Calculated properties

[HSE] tetragonal Tl2CdPbS4 (I-42m, No. 121): calculated energy gap = 1.28 eV
[LDA] Ti9In2GaN3 (P-3m1) (remark: doubtful: it includes the strain energy of another functional's geometry): ΔEf = -1.21 eV atom⁻¹
[vdW-DF3-opt1] orthorhombic KCN (Pmmn, No. 59): Debye temperature from elastic wave velocities = 235.2 K [lab value: KCN (NaCl type, Fm-3m): Debye temperature = 123 K (from elastic constants)]
[r²SCAN] tetragonal AuPbTeF (P4/nmm, No. 129) (remark: without LO-TO splitting): ω_max(Γ) = 218 cm⁻¹
[SevenNet-0 (machine-learned potential)] tetragonal Ca2HfTiO6 (I4/m, No. 87), uniaxial strain ∥ [100]: +1.6%: cell volume per atom = 12.4 Å^3/atom
[LDA] cubic Y6Ga2N (Fm-3m, No. 225) (remark: doubtful: it includes the strain energy of another functional's geometry): ΔEf = -0.72 eV atom⁻¹
[SevenNet-0+D3(BJ) (machine-learned potential)] monoclinic C8H2F4O4 (C2/m, No. 12) (remark: doubtful: it relaxed to a cell whose proportions differ from the given one's by over 8%): ΔEf = -0.85 eV atom⁻¹
[GGA-PBEsol] orthorhombic CuAsN2 (Fdd2, No. 43), I-4 configuration: reflectance (589 nm) = 32.55 %, RI at 589 nm = 3.098, extinction coefficient k at 589 nm = 1.256, RI at 193 nm = 2.269, extinction coefficient k at 193 nm = 1.329
[r²SCAN] hexagonal CuCNO (P63mc, No. 186): energy at which optical absorption first reaches 10 per micrometre = 3.398 eV, reflectance (589 nm) = 13.44 %, RI at 589 nm = 2.158, extinction coefficient k at 589 nm = 0.001, RI at 193 nm = 1.786, extinction coefficient k at 193 nm = 1.026
[r²SCAN] orthorhombic MnNi3Co2 (Amm2, No. 38) (remark: doubtful): ΔEf = -0.04 eV atom⁻¹
[r²SCAN] trigonal TiNi2Si6 (P-3m1, No. 164), (0001) plane strained biaxially by -1%: cell volume per atom = 13.9 Å^3/atom
[r²SCAN] hcp Y (P63/mmc): bulk modulus K = 41 GPa [lab value: bulk modulus = 41.17 GPa (single crystal, ultrasonic pulse-echo elastic constants of Smith and Gjevre)]
[HSEsol] tetragonal Cu2CdGeTe4 (I-4, No. 82), -4.5% equibiaxial strain in (001), other strain components zero: calculated energy gap = 0.43 eV
[GGA-PBEsol] SrCoZnGa2 (P4/mmm): electronic DOS in a window of about ±0.2 eV centered on the Fermi energy = 0.710 states/eV per atom
[GW (G₀W₀@PBE)] orthorhombic B3P2As (Pmm2, No. 25), at 4 GPa: calculated lowest direct bandgap = 1.798 eV
[r2SCAN+rVV10] Co5Ti6 (Immm): cell volume per atom = 13.5 Å^3/atom
[PBEsol+DMFT] AgCuBr6 (P312): largest screened d-shell local moment in the paramagnetic phase = 0.008 μ_B, maximum instantaneous local moment of a d shell = 0.263 μ_B, quasiparticle mass enhancement = 1.000
[WC] cubic VCo2Ga (Fm-3m, No. 225): electronic DOS in a window of about ±0.2 eV centered on the Fermi energy = 0.479 states/eV per atom, mean Fermi speed = 2.418 10⁵ m/s, spin polarization near the Fermi level = 85.97 %, largest local spin magnetic moment μ_spin = 0.901 μ_B
[r2SCAN+D3(BJ)] triclinic AlGa3TeSeS2 (P1, No. 1), ordering with P1 symmetry, 0% of pairs unlike: relative energy vs. Cm ordering = 32.28 meV/atom
[r²SCAN] hexagonal InGaSe3 (P63/mmc, No. 194): cell volume per atom = 24.9 Å^3/atom
[GGA-PBEsol] CsSbH (C2/m): lowest zone-center optical phonon frequency (negative if imaginary) = 35.42 cm⁻¹
[GGA-PBEsol] monoclinic Mg2Zn6SeSTe6 (Cm, No. 8), keeping the Cd2Zn6SeSTe6 lattice: hole effective mass mh* harmonically averaged over directions = 0.230 m₀
[HSEsol] tetragonal Ti2Ni4InGa (P4/mmm, No. 123) (remark: doubtful: it relaxed to a cell whose proportions differ from the given one's by over 8%): cell volume per atom = 13.0 Å^3/atom
[HSE06+D3] monoclinic C6H4BrNO3 (P21/c, No. 14), at 1 GPa: largest C–ligand distance in the first coordination shell = 1.405 Å, volume strain εV = -7.873 %
[MACE-MPA-0 (machine-learned potential)] monoclinic MoIrCo (P21/m, No. 11): cell volume per atom = 13.5 Å^3/atom
[TM] monoclinic NbSn2Te6 (C2/m, No. 12): electronic DOS in a window of about ±0.2 eV centered on the Fermi energy = 0.495 states/eV per atom
[r2SCAN+D4] tetragonal CSe2 (P42/mnm, No. 136), at 1 GPa: calculated lowest direct bandgap = 2.150 eV
[revTPSS] trigonal NbWCN (P3m1, No. 156): electronic DOS in a window of about ±0.2 eV centered on the Fermi energy = 0.454 states/eV per atom
[r²SCAN] tetragonal Nb5Ir4Pd (P4/mmm, No. 123), uniaxial strain ∥ [001]: -2%: cell volume per atom = 15.8 Å^3/atom
[HSE] Mg2LaTaO6 (R3): ΔEf = -3.10 eV atom⁻¹
[r2SCAN+D3(BJ)-ATM] monoclinic benzene (C6H6) (P21/c, No. 14), (001) plane strained biaxially by -3% (remark: doubtful): hole effective mass mh* harmonically averaged over directions = 2.225 m₀
[optB86b-vdW] orthorhombic ZrTa2Ti3Ge2Si (Amm2, No. 38) (remark: doubtful: it includes the strain energy of another functional's geometry): ΔEf = -0.63 eV atom⁻¹